We ran PBE on Sb substituting for Sn (3-fold site) in Ge2Si3C3Sn2 [R3m] (1 in 8) and found that its lattice parameter a is 3.641 Å, its c lattice constant is 45.11 Å, its doped-site bond distance d_avg, averaged over the 3 nearest neighbours is 2.227 Å and its lattice volume change on a per-atom basis is 0.535 %. When As2 Ga3 P1 [Imm2] is calculated with PBEsol, the lattice parameter a is 3.948 Å, the b is 11.85 Å and the c lattice constant is 5.586 Å. We ran PBE on Pt substituting for Ru in Ru [Fm-3m] (1 in 27) and found that its lattice parameter a is 3.815 Å, its doped-site bond distance d_avg, averaged over the 12 nearest neighbours is 2.728 Å and its lattice volume change on a per-atom basis is 0.418 %. When Ge3Si [C2/m] is calculated with PBEsol, the lattice parameter a is 13.17 Å, the b is 3.979 Å, the c lattice constant is 6.874 Å and the conventional unit cell angle β is 100.1 deg. When Cl incorporated on the O sublattice (site 1 of 2) in Mg2 O3 Zn1 [Immm] (1 out of 15) is calculated with PBEsol, the lattice parameter a is 3.058 Å, the b is 4.323 Å, the c lattice constant is 9.190 Å, the doped-site bond distance d_avg, averaged over the 6 nearest neighbours is 2.400 Å and the lattice volume change on a per-atom basis is 6.881 %. We ran PBE on Hg incorporated on the Ga sublattice (site 2 of 2) in Al2 Ga1 N3 [Cm] (1 out of 6) and found that its lattice parameter a is 11.69 Å, its b is 3.171 Å, its c lattice constant is 7.552 Å, its doped-site bond distance d_avg, averaged over the 4 nearest neighbours is 2.222 Å and its lattice volume change on a per-atom basis is 2.388 %. We ran r2SCAN on W incorporated on the Re sublattice in hexagonal ReB2 (1 out of 8) and found that its lattice parameter a is 2.906 Å, its c lattice constant is 7.514 Å, its doped-site bond distance d_avg, averaged over the 8 nearest neighbours is 2.267 Å and its lattice volume change on a per-atom basis is 0.523 %. Measurements on K1 O2 Sc1 (R-3m) find a = 3.22, c = 18.3 Å (α-NaFeO2 type, powder). When K1 O2 Sc1 [R-3m] is calculated with PBEsol, the lattice parameter a is 3.197 Å and the c lattice constant is 18.16 Å. When O substituting for N (site 7 of 8) in GeSi5N8 [Pm] (1 in 16) is calculated with PBEsol, the lattice parameter a is 7.694 Å, the b is 2.947 Å, the c lattice constant is 7.737 Å, the doped-site bond distance d_avg, averaged over the 3 nearest neighbours is 1.821 Å and the lattice volume change on a per-atom basis is 1.136 %. We ran PBEsol on ordered HgS0.8Te0.2 [I-4m2] and found that its lattice parameter a is 4.261 Å and its c lattice constant is 29.96 Å. We ran PBE on N incorporated on the O sublattice (3-fold site) in ordered In0.5Ga0.5AlO3 [R3] (x_N = 16.7%) and found that its lattice parameter a is 5.121 Å, its c lattice constant is 13.56 Å, its doped-site bond distance d_avg, averaged over the 3 nearest neighbours is 2.001 Å and its lattice volume change on a per-atom basis is 2.137 %. As measured, LaSi (Pnma) has a = 8.392, b = 3.999, c = 6.062 Å (X-ray diffraction, on the paper's own axes) and a density of 5.43 g/cm³ (X-ray). We ran PBEsol on FeB-type LaSi and found that its lattice parameter a is 8.358 Å, its b is 3.962 Å, its c lattice constant is 5.985 Å, its ρ is 5.596 g/cm³, its average distance from each atom to its closest neighbor is 2.801 Å and its smallest interatomic separation is 2.488 Å. We ran r2SCAN+D3(BJ) on ordered W0.25Mo0.75S2 [Cm] and found that its lattice parameter a is 6.339 Å, its b is 24.68 Å and its c lattice constant is 3.169 Å. When N substituting for C (3-fold site) in NbSiC2 [R3m] (1 in 14) is calculated with PBE, the lattice parameter a is 3.186 Å, the c lattice constant is 16.80 Å, the doped-site bond distance d_avg, averaged over the 3 nearest neighbours is 1.905 Å and the lattice volume change on a per-atom basis is -0.753 %. We ran PBE on ordered Sc0.875In0.125N [C2/m] and found that its lattice parameter a is 11.12 Å, its b is 6.415 Å and its c lattice constant is 5.558 Å. Experimentally, unstrained TiO2 (rutile, P42/mnm) has a = 4.594, c = 2.962 Å. We ran PBEsol on rutile (TiO2) (at a (001) biaxial strain of -1%) and found that its lattice parameter a is 4.548 Å and its c lattice constant is 2.958 Å.